At the HSE06 level, the (110) surface of MgAu5Cu4 (space group P4/mmm) (9.0 Å film) shows a calculated energy gap of 0.0 eV. According to HSE06, Sr2PdAg (space group P4/mmm) has a calculated energy gap of 0.0 eV. At the r2SCAN+rVV10 level, CoPS (space group P21/c) shows a calculated energy gap of 0.6 eV. Measurements on CoPS (pyrite-type derivative, tetragonal) find a band gap of 0.4 eV (298 K). According to HSE06, the (11-20) surface of B2PSb (space group R3m) (8.6 Å film) has a calculated energy gap of 0.9 eV. At the HSE06+D3(BJ) level, NbMo2Se6 (space group Cm) shows a calculated energy gap of 0.0 eV. According to r2SCAN+D4+SOC, the (0 1 0) surface plane of KAsF6 (space group C2/m) (11.5 Å thick layer) has a calculated energy gap of 6.8 eV. According to HSE06, Sn2TiTe6 (space group P-31m) has a calculated energy gap of 0.0 eV. According to r2SCAN, ordered Pb2SnTe1.5Se1.5 (space group C2/m) has a calculated energy gap of 0.4 eV. At the PBEsol level, Y3LuS3O4 (space group Amm2) shows a calculated energy gap of 2.0 eV. According to PBEsol, Sr2Ca2SnPb3Te8 (space group C2/m) has a calculated energy gap of 1.2 eV. According to HSE06, the (10-10) surface plane of AuAg5 (space group P-62m) (12.9 Å thick layer) has a calculated energy gap of 0.0 eV. At the HSE06 level, the (1 0 0) surface plane of ordered CdSe0.6Te0.4 (space group I-4m2) (6.6 Å thick layer) shows a calculated energy gap of 2.0 eV. In experiments on CdSe0.6Te0.4 (hexagonal, P63mc), the band gap is 1.55 eV (film, optical absorption). According to LDA, an ultrathin sheet of SrH2S2 (space group P-3m1) (1 layer thick) has a calculated energy gap of 3.7 eV. According to r2SCAN, Ba3PtPd4Au4 (space group P2) has a calculated energy gap of 0.0 eV. At the rMS-RPBEl level, the (1 1 0) surface plane of TaPtAl (space group F-43m) (10.6 Å thick layer) shows a calculated energy gap of 0.0 eV. At the HSE06 level, FeCu2Ga3 (space group P4/mmm) shows a calculated energy gap of 0.0 eV.